Simulation summary

Formula, Space group, System, Method, Remark, Calculated band gap [eV], expt.
La2PbTiO6, R-3, -, DFT-LDA, -, 2.02, -
SnSiP2, P3m1, -, DFT (PBE), -, 0.71, -
Mg2PI, R3m, on the lattice of Mg2AsI, LDA+SOC, -, 0.85, -
ruthenium aluminide (RuAl), P-6m2, at the lattice parameters of CoAl, revPBE, -, 0.00, "unstrained RuAl (Pm-3m): band gap 0 eV (metallic, no gap)"
TaNb3Si3Ge, Pm, -1.2% uniaxial strain along [001], r2SCAN meta-GGA, -, 0.00, -
β-quartz silica, -, -, r²SCAN+D3(BJ), -, 6.27, SiO2 (phase not stated): band gap 9.1 eV (298 K)
PZT 50/50 (Pb2ZrTiO6), P4mm, -, HSEsol, -, 3.41, -
half-Heusler ZrCoBi, -, -1% uniaxial deformation along [001], GW (G0W0@PBEsol), -, 1.18, -
CdPbSSe, Pmm2, -, r²SCANh, -, 1.59, -
Al2Se2ClBr, Pmm2, -, GW (G0W0@PBE), -, 2.45, -
Na3AsS4, I-43m, -, HSE06@PBE, -, 2.70, -
PbH2GeO4, I-42d, under 6 GPa, mBJ, -, 5.39, -
α-quartz-type boron phosphate, -, "(0001) biaxial strain, ε = +3%", AM05, -, 6.93, -
MgSnH3, Cmcm, at the lattice parameters of MgTiH3, DFT-LDA, -, 0.00, -
Na2ZrMoO6, R3, -, HSE06 hybrid DFT, -, 3.31, -
rutile TiO2, P42/mnm, +3% biaxial strain in the (001) plane, DFT (PBEsol), -, 1.88, "unstrained TiO2 (rutile, P42/mnm): band gap 3.05 eV (298 K)"
InScN2, P3m1, -, GW (G0W0@LDA), -, 2.32, -
GaAl5As6, P3m1, -, HSE06@PBE, -, 1.93, -
BaMg2Bi2, P-3m1, -, GW (G0W0@LDA), -, 1.11, -
rutile tin dioxide, P4_2/mnm, "(001) biaxial strain, ε = +1%", HSE06@PBE, -, 2.65, "unstrained SnO2 (rutile, P42/mnm): band gap 3.7 eV (0 K)"
TaSiAs, P4/nmm, "(001) biaxial strain, ε = -0.5%", DFT (PBE), -, 0.00, -
Ga2AsSb, Pmn2_1, -, RPBE, doubtful: so small a gap may close between the k-points, 0.05, "GaAs0.5Sb0.5 (alloy, F-43m): band gap 0.81 eV"
AlB2N3, Cm, under 3 GPa, HSE06@PBE, -, 4.34, -
GeSe, -, "sheet, on the lattice of GeS", rev-vdW-DF2, -, 0.38, -
sphalerite-type cadmium selenide, -, -, PBE0, -, 2.14, "band gap 1.7 eV (zincblende, 300 K)"
B2NP, P3m1, -, HSE06 hybrid DFT, -, 1.20, -
hexagonal cesium magnesium chloride, -, -0.75% uniaxial deformation along [0001], HSE03, -, 6.23, unstrained CsMgCl3 (P63/mmc): band gap 8.5 eV
BiSbSe3, -, "2D form, uniaxial strain εxx = +2%, x ∥ shortest lattice vector", r²SCAN+D3(BJ), -, 0.79, -
rhombohedral lanthanum aluminate, R-3c, "(0001) biaxial strain, ε = +2%", r²SCAN0, -, 6.74, "unstrained LaAlO3 (perovskite, R-3c): band gap 5.6 eV"
HfZrS4, P2/m, -1% biaxial strain in the (100) plane, PBE0@PBE, -, 2.20, -
L12 Pt3Ga, -, -, DFT (PBEsol), -, 0.00, -
Sb4S3Te3, -, "2D form, in-plane strain: +2%, biaxial", PBE+D3(BJ), -, 0.81, -